Simulation summary

formula	space group	case	lab value	method	average volume per atom [A^3/atom]
CdBr2	P63mc	-	-	r2SCAN+D4	29.3
calcium tin arsenide CaSn2As2	R-3m	-	-	r2SCAN+rVV10	25.9
Tl2Ag2TeS	P21/m	-	-	r2SCAN+rVV10	24.8
GaAl2BC	P63/mmc	-	-	DFT (r2SCAN)	12.3
Hg5O4Cl2	P-1	-	Hg5O4Cl2 (Ibam): volume 18.88 Å³/atom (diffraction)	r2SCAN+D4	19.5
potassium cadmium arsenide KCdAs	P4/nmm	-	-	DFT (r2SCAN)	27.6
potassium copper carbide KCuC2	P42/mmc	-	volume 22.92 Å³/atom (diffraction)	DFT (r2SCAN)	22.5
double perovskite Ba2NiOsO6	-	-	Ba2NiOsO6 (P-3m1): volume 13.36 Å³/atom (diffraction)	r2SCAN+U	13.1
PtPoO4	P21212	-	-	r2SCAN+rVV10	12.8
magnesium cadmium tungsten oxide MgCd2WO6	R3	-	-	r2SCANh	12.1
Hf-Ga compound HfGa3	Pm-3m	NM calculation	HfGa3 (I4/mmm): volume 17.01 Å³/atom (diffraction)	DFT-PBE	17.4
rubidium strontium aluminum fluoride RbSrAlF6	F-43m	-	-	DFT (r2SCAN)	14.0
Bi2O(SO4)Cl2	C2/c	-	-	DFT (r2SCAN)	17.5
Mn5P2Se2	P-4m2	-	-	DFT (r2SCAN)	21.2
N4S4F4	P-421c	-	-	r2SCAN+D4	14.5
Cs2NaInP2	Ibam	-	-	HSEsol	30.3
gadolinium mercury oxide Gd2HgO4	C2/m	-	-	DFT (r2SCAN)	15.5
CsSbClF3	I-42m	-	volume 23.90 Å³/atom (diffraction)	r2SCAN+rVV10	22.8
potassium manganese fluoride KMnF5	P4/m	-	-	r2SCAN+U	15.2
calcium iridium oxide Ca4IrO6	R-3c	-	volume 12.59 Å³/atom (293 K, diffraction)	DFT (r2SCAN)	12.7
Sr2AlSbO6	P4/mmm	-	-	DFT (r2SCAN)	11.8
manganese chromium chloride Mn2CrCl7	R-3m	-	-	r2SCAN+rVV10	23.5
TaMn4As4F	I-4	-	-	r2SCAN+rVV10	21.7
Zr3O4TeS	P4/nmm	-	-	r2SCAN+rVV10	14.8
BaMg5Sb4	P3m1	-	-	HSEsol	30.6
Fe-Mn-Sn compound Fe2MnSn	Cmcm	-	-	DFT-PBE	14.1
nickel thorium iodide NiThI6	R3	-	-	r2SCAN+rVV10	39.2
MgB2Te2Cl2	P3m1	-	-	r2SCAN+rVV10	21.5
magnesium niobium nitride Mg2NbN3	P-3m1	-	-	DFT (r2SCAN)	10.8
Pd2Pb	Pnma	-	-	DFT (r2SCAN)	18.3
lanthanum yttrium germanide La2YGe6	Cmmm	-	-	DFT (r2SCAN)	23.2
KNiBr3	I4/mcm	-	-	r2SCAN+rVV10	25.6